Simulation summary

formula & system & expt. & method & remark & result \\
\hline
Ru(CO)$_5$(ads) on RuAl(100) with Al termination & - & - & rev-vdW-DF2 & - & shortest bond from adsorbate Ru to surface Al 2.73 Å; shortest bond from adsorbate C to surface Ru 2.04 Å; shortest bond from adsorbate C to surface Al 2.19 Å; shortest bond from adsorbate O to surface Al 1.97 Å; longest Ru-C bond length within the adsorbate 2.11 Å; longest C-O bond length within the adsorbate 1.45 Å \\
Si(111), with one H on each top Si atom, after adsorbing 0.9 HCl per nm² & 1.15 nm² cell & - & r2SCAN+rVV10 & a rebuilt layer, which a real surface needn't reach; from a provisional projection & mean H-Si ICOHP (added H bonded to 1 Si) -6.03 eV; mean H-Si bond order ICOBI (added H bonded to 1 Si) 0.88 \\
bare (110) face of tungsten & reaction Hf(NMe2)4 → Hf(NMe2)3* + NMe2* (Hf(NMe2)4 = tetrakis(dimethylamido)hafnium) at a full inhibitor layer of trichloro(propyl)silane (bound by Si(nPr)Cl3 → SiC3H7* + 3 Cl*; 1.3 per nm²), A = 1.48 nm², P = 10 Pa & - & transition-state theory on r2SCAN+rVV10 & not checked against measurements; from a constrained structure, not a true saddle; the inhibitors move aside, over an unknown barrier; the product can fall back, so it assumes a further step that takes 1 s; with estimated vibrations & log10 of the net rate per site in s⁻¹, ignoring competing reactions (150 °C) 4.0; log10 of the net rate per site in s⁻¹, ignoring competing reactions (250 °C) 0.2; log10 of the net rate per site in s⁻¹, ignoring competing reactions (350 °C) -2.9 \\
cleavage of the Ge–Ge bond in Ge(GeH$_3$)F$_2$-GeH$_3$ (Ge cluster model) by F⁻ in aqueous solution & associative pathway, 3 additional explicit waters, etchant concentration 1 mol/L & - & ωB97M-V/SMD//B3LYP-D4 & this method missed its lab check & Gibbs energy of the reactant complex relative to the separated reactants (25 °C) 29.7 kJ/mol; Gibbs energy of the first intermediate relative to the separated reactants (adduct, 25 °C) 11.4 kJ/mol; Gibbs energy of the second transition state relative to the separated reactants (Ge-O forms, 25 °C) 64.8 kJ/mol; Gibbs energy of the second intermediate relative to the separated reactants (adduct, 25 °C) 60.4 kJ/mol; Gibbs energy of the third transition state relative to the separated reactants (Ge-Ge breaks, 25 °C) 124.6 kJ/mol; Gibbs energy of the third intermediate relative to the separated reactants (with the bond broken and a new group on the center, 25 °C) 110.7 kJ/mol \\
a-GaZnO (Ga:Zn = 5:1) & O atom (bonded to 3 Ga; to 2 Ga without the defect; 2.62 Å from the defect) at an O vacancy holding one H (charge +1; as H on metal; the missing O was bonded to 3 Ga; nearest metals Ga at 1.8 Å, Ga at 2.0 Å, Ga at 2.0 Å, Zn at 3.2 Å and Ga at 3.4 Å) & - & r²SCAN & not checked against measurements; a learned potential made the glass; includes a lasting rearrangement of the glass; without the cell's charged background, about 0.2 eV higher per unit of positive charge; with the core hole its sign may differ & initial-state O 1s binding-energy shift (relative to its element's mean in the defect-free film) 0.09 eV; initial-state O 1s binding-energy shift (relative to the same atom without the defect) 1.17 eV \\
amorphous mixed oxide of indium, gallium and zinc in the atomic proportions 2:1:3 & hydroxyl's O at interstitial H (charge +1) & - & r²SCAN & such values missed their lab check; a learned potential made the glass; some sites include a lasting rearrangement of the glass & size of the quadrupole coupling C_Q of ¹⁷O (mean over 8 sites) 4.79 MHz; size of the quadrupole coupling C_Q of ¹⁷O (lowest of 8 sites) 2.87 MHz; size of the quadrupole coupling C_Q of ¹⁷O (highest of 8 sites) 6.22 MHz; scatter (1σ) of the size of the quadrupole coupling C_Q of ¹⁷O (over 8 sites) 1.05 MHz \\
AbbA AcB-stacked antiparallel heterobilayer of HfS$_2$ on GaS & stacking sequence read from the bottom up, capital letters denote anions, lattice-matched by strain & - & rev-vdW-DF2 & not checked against measurements & electrostatic potential step (vacuum above minus below) -115.6 mV \\
oxidation of the Si-Si linkage in Si(SiH$_3$)$_3$-SiH$_3$ (a molecular model of silicon) in aqueous media with H$_2$O$_2$ as the oxidant & reactants plus 3 explicit H2O, etchant conc. 1 M, multistep oxidative route & - & ωB97M-V/SMD//B3LYP-D4 & this method missed its lab check & electronic energy of the reactant complex relative to the separated reactants -20.7 kJ/mol; electronic energy of the first transition state relative to the separated reactants (Si-O forms and 2 H transfers) 49.3 kJ/mol; electronic energy of the intermediate relative to the separated reactants (with the bond whole) 47.7 kJ/mol; electronic energy of the second transition state relative to the separated reactants (Si-O forms, Si-Si breaks, O-O breaks and H transfer) 70.2 kJ/mol; electronic energy of the product complex relative to the separated reactants -496.7 kJ/mol \\
one Zr adatom on unsupported graphene with a double vacancy whose 4 dangling bonds are each capped by one H & - & - & HSE06+rVV10 on r2SCAN+rVV10 geometries & the same calculation in r2SCAN+rVV10 missed its lab check & energy relative to the free atom (at the transition state for passing through) -2.16 eV; energy relative to an adatom on the pristine sheet (at the transition state for passing through) -0.15 eV \\
a-Si$_3$N$_4$ with 4.3 NH$_2$/nm² and 4.3 NH/nm² & reaction [C4H7O2]* + Hf(NMe2)4 → NMe2* + [C4H7O2]Hf(NMe2)3 (Hf(NMe2)4 = tetrakis(dimethylamido)hafnium) at a full inhibitor layer of butanoic acid (bound by nPrCOOH + NH2* → C4H7O2* + NH3; 4.3 per nm²), less one molecule per cell,, A = 1.16 nm², P = 10 Pa & - & transition-state theory on r2SCAN+rVV10 & not checked against measurements; a higher saddle may lie on the way; its edge-sharing tetrahedra may be unusually reactive; one patch of a glass that a learned potential made; the slab has a lower form; with estimated vibrations & log10 of the net rate per site in s⁻¹, ignoring competing reactions (150 °C) -33.2; log10 of the net rate per site in s⁻¹, ignoring competing reactions (250 °C) -28.2; log10 of the net rate per site in s⁻¹, ignoring competing reactions (350 °C) -24.7 \\
Si DB backed by three C atoms near the interface of SiO$_2$ with the polar faces of 4H-SiC, interface model 3 & 0.6 Å into the 4H-SiC from interface 1, the Si face, (0001), of 4H-SiC against SiO2, total charge 0, reaction: Si-H → bare Si + H in a nearby bond & - & r²SCAN & one path at one site in one model; the bonds that change differ from those named; only H's modes are counted; the same calculation in HSE06 missed its lab check & zero-point correction to the forward barrier (with hydrogen) -0.003 eV; zero-point correction to the forward barrier (with deuterium) -0.002 eV; zero-point correction to the reverse barrier (with hydrogen) -0.045 eV; zero-point correction to the reverse barrier (with deuterium) -0.032 eV; zero-point correction to the reaction energy (with hydrogen) 0.042 eV; zero-point correction to the reaction energy (with deuterium) 0.030 eV \\
antiparallel PtSe$_2$/HfS$_2$ heterobilayer with AbC AcB stacking (PtSe$_2$ on top) & stacking sequence read from the bottom up, capital letters denote anions, lattice-matched by strain & - & rev-vdW-DF2 & not checked against measurements & calculated band gap 0.4 eV \\
an interstitial O2 molecule in amorphous Ga-Zn oxide (Ga:Zn = 1:5) & at a site beside a void where it rests at charge 0 as a triplet O2 molecule, with O bonded to Zn at 2.29 Å, and O bonded to Zn at 2.44 Å & - & DD-PBE0 & a learned potential made the glass; not checked against measurements, and a related check on crystals missed; one site in one model; includes a lasting rearrangement of the glass & transition level below conduction band (0/-2) 1.22 eV; transition level below conduction band (-1/-2) 1.12 eV \\
L21 ScNi$_2$Ga & - & a = 6.025 Å & r²SCAN & - & lattice constant a 5.987 Å \\
amorphous mixed oxide of indium, gallium and zinc in the atomic proportions 5:1:6 & O atom (neighbours In at 2.09 Å (which has 4 O), In at 2.15 Å (5 O), In at 2.21 Å (5 O), In at 2.44 Å (6 O); 1.77 Å from the defect) at an O vacancy (charge +2; the missing O was bonded to 4 In; nearest metals In at 1.7 Å, In at 2.1 Å, In at 2.3 Å, In at 2.5 Å and Zn at 3.2 Å), convolved with a 1 eV broadening function, energies calibrated on the observed peak of ZnO & - & LAK with a full core hole on r2SCAN geometries & not checked against measurements; a learned potential made the glass; includes a lasting rearrangement of the glass & peak cross-section of the O K-edge absorption (1st of 4 peaks) 1.14 Mb; peak cross-section of the O K-edge absorption (2nd of 4 peaks) 0.57 Mb; peak cross-section of the O K-edge absorption (3rd of 4 peaks) 0.51 Mb; peak cross-section of the O K-edge absorption (4th of 4 peaks) 0.46 Mb \\
the reaction MoO2Br2* → MoO2Br* + Br* on Si-terminated tetragonal MoSi2(112) & - & - & harmonic transition-state theory on rev-vdW-DF2 & this method missed its lab check on barriers & log10 of the forward rate constant in s⁻¹ (200 °C) 11.5; log10 of the forward rate constant in s⁻¹ (300 °C) 11.7; log10 of the forward rate constant in s⁻¹ (400 °C) 11.8; log10 of the reaction probability per collision from the gas (300 °C) 0.0 \\